Simulation summary

## Na4SiSe4 [P-421c, no. 114]
GGA-PBE results
cell volume per atom: 26.4 Å³/atom
experiment: Na4SiSe4 (Pnma): volume = 25.83 Å³/atom (294 K, diffraction)

## tetragonal thallium monoselenide
r2SCAN+rVV10 results
formation enthalpy: -0.37 eV per atom
experiment: formation enthalpy = -14.57 kcal/mol (298 K)